Computed values

- monoclinic CuGaSSe [Cc], -0.75% biaxial strain in the (001) plane: PBE+D3 calculated minimum direct band gap 0.392 eV; vs lab value: unstrained CuGaSSe (I-42d): band gap 2.08 eV (experimental value quoted from Samanta)
- AgIn [P-6m2], +4.5% biaxial strain in the (0001) plane, other dimensions held: PET-OMat-S (machine-learned potential) (remark: without LO-TO splitting) ω$_{max}$(Γ) 118 cm⁻¹
- trigonal NbTiAlC [P-3m1]: DFT (PBEsol) density of states within about 0.4 eV of the Fermi energy 0.341 states/eV per atom
- cubic perovskite PTO, started as Pmmm: DFT (PBEsol) heat of formation -2.40 eV atom⁻¹; vs lab value: PbTiO3 (distorted CaTiO3 type, P4mm): formation enthalpy -286.5 kcal/mol (298 K)
- monoclinic MoReTe$_{4}$ [Cm]: PBE+D3(BJ) density of states within about 0.2 eV of the Fermi energy 0.444 states/eV per atom
- ZrGeO4 [Pmmm]: DFT (PBE) mass density 5.429 g cm⁻³, avg. NN distance r$_{NN}$ 1.991 Å, a-axis length 3.101 Å, b 6.678 Å, unit cell dimension c 6.730 Å, mean distance between the zirconium site and the 6 closest atoms 2.071 Å
- Sc6CdB2Sb [P4/mmm]: DFT (PBE) (remark: doubtful: it includes the strain energy of another functional's geometry) heat of formation -0.48 eV atom⁻¹
- rhombohedral lithium hydroxide (LiOH) [R3m], -4.5% uniaxial strain along [0001]: r2SCAN meta-GGA strain energy 5.182 meV atom⁻¹, σ$_{uniaxial}$ (tensile > 0) -4.869 GPa
- tetragonal Ga$_{5}$P$_{2}$As$_{3}$ [I-4m2]: DFT-LDA a-axis length 3.910 Å, unit cell dimension c 27.58 Å, mass density 5.004 g cm⁻³, avg. NN distance r$_{NN}$ 2.381 Å
- trigonal ScInN$_{2}$ [P-3m1]: DFT (PBEsol) heat of formation -0.96 eV atom⁻¹
- HfZrN2 [P-6m2], +1.6% biaxial strain in the (0001) plane: PET-OMat-S (machine-learned potential) strain energy 10.03 meV atom⁻¹, ⟨σ$_{∥}$⟩ (tension positive) 8.268 GPa
- WMo2VS8 [P3m1], -1.5% biaxial strain in the (0001) plane: PBE+D3(BJ) magnetic moment 0.06 μ_B/atom
- La2YAl3O9 [P-3m1]: AM05 CBM effective mass 0.51 m₀
- B1 lead(II) telluride: DFT-LDA calculated minimum direct band gap 0.634 eV; vs lab value: smallest direct gap 0.32 eV (rocksalt, 300 K)
- Mg4Zn3O7 [R-3m], R-3m order with 43% unlike pairs: MACE-MPA-0 (machine-learned potential) mean atomic volume 9.9 A^3/atom
- tetragonal Mg$_{5}$ZnSe$_{6}$ [P4/mmm]: MACE-MPA-0 (machine-learned potential) lowest zone-center optical phonon frequency (negative if imaginary) -30.01 cm⁻¹
- rhombohedral Bi$_{2}$Te$_{2}$S [R-3m]: PBE+D3(BJ) lowest zone-center optical phonon frequency (negative if imaginary) 40.85 cm⁻¹
- trigonal AgCuAl [P3m1], +6.75% shear strain between [1-100] and [11-20]: DFT (PBE) (remark: doubtful: the k-mesh, or the interpolation on it, may be too coarse) density of states within about 0.2 eV of the Fermi energy 0.290 states/eV per atom
- osbornite (titanium mononitride), -1% uniaxial strain along [110]: PET-OMAD-S (machine-learned potential) lowest zone-center optical phonon frequency (negative if imaginary) 531.8 cm⁻¹
- argutite (germania), -1% biaxial strain in the (001) plane: PBE+D3(BJ)-ATM ε(0) 14.0; vs lab value: unstrained GeO2 (P42/mnm): static permittivity 14.5 (single crystal, in the basal plane, infrared reflectance)
- B2 nickel monoaluminide: DFT (PBE) (remark: without LO-TO splitting) ω$_{max}$(Γ) 293 cm⁻¹
- tetragonal Sr$_{2}$ZrTiO$_{6}$ [P4/mmm]: DFT (PBEsol) (remark: doubtful) directional harmonic mean hole mass ⟨1/m$_{h}$*⟩⁻¹ 1.259 m₀
- cubic rubidium hexafluoromanganate(IV), +1.6% biaxial strain in the (111) plane, other dimensions held: HSEsol largest single-site spin moment (m$_{max}$) 2.897 μ_B
- zinc-blende InP [F-43m], -1.5% uniaxial strain along [110]: DFT (PBE) (remark: without LO-TO splitting) ω$_{max}$(Γ) 294 cm⁻¹; vs lab value: InP (F-43m): highest zone-centre phonon 304 cm⁻¹ (at room temperature, by Raman scattering, on a single crystal)
- Ga5As4Sb [R3m]: MACE-MPA-0+D3(BJ) (machine-learned potential) heat of formation -0.26 eV atom⁻¹
- rhombohedral Ag$_{2}$TaSbO$_{6}$ [R-3]: DFT (PBE) ε(0) 29.7
- cubic CoPb$_{2}$TeO$_{6}$ [Fm-3m], +3% biaxial strain in the (001) plane: DFT (PBEsol) (remark: not the ground state) density of states within about 0.2 eV of the Fermi energy 0.610 states/eV per atom, spin polarization near the Fermi level -97.71 %, largest single-site spin moment (m$_{max}$) 2.510 μ_B; vs lab value: unstrained CoPb2TeO6 (monoclinic ordered double perovskite, P21/c): ordered moment 2.43 μB (for Co, 5 K, neutron powder diffraction)
- monoclinic GeSi$_{7}$ [Pm], +2.4% uniaxial strain along [001], other dimensions held: GFN1-xTB (tight binding) (remark: without LO-TO splitting) ω$_{max}$(Γ) 425 cm⁻¹
- MoNi4 [I4/m], +1.5% biaxial strain in the (001) plane, other dimensions held: DFT (PBE) calculated E$_{g}$ 0.00 eV; vs lab value: unstrained MoNi4 (I4/m): band gap 0 eV (metallic, no gap)
- rhombohedral Pd$_{3}$In$_{3}$Sn$_{2}$ [R3m]: DFT (PBE) mean atomic volume 22.5 A^3/atom
- hexagonal H$_{4}$NF [P6$_{3}$mc]: PET-MAD-S 1.6 (machine-learned potential) stiffness matrix element C44 4.44 GPa, isotropic Poisson ratio (VRH) 0.423, longitudinal wave velocity of the polycrystalline aggregate 6.178 km/s, v$_{t}$ (polycrystal) 2.255 km/s, Debye temperature from elastic constants 353.4 K
- trigonal hafnium ditelluride (HfTe$_{2}$) [P-3m1]: rev-vdW-DF2 density of states within about 0.2 eV of the Fermi energy 0.243 states/eV per atom, Fermi velocity averaged over the Fermi surface 4.206 10⁵ m/s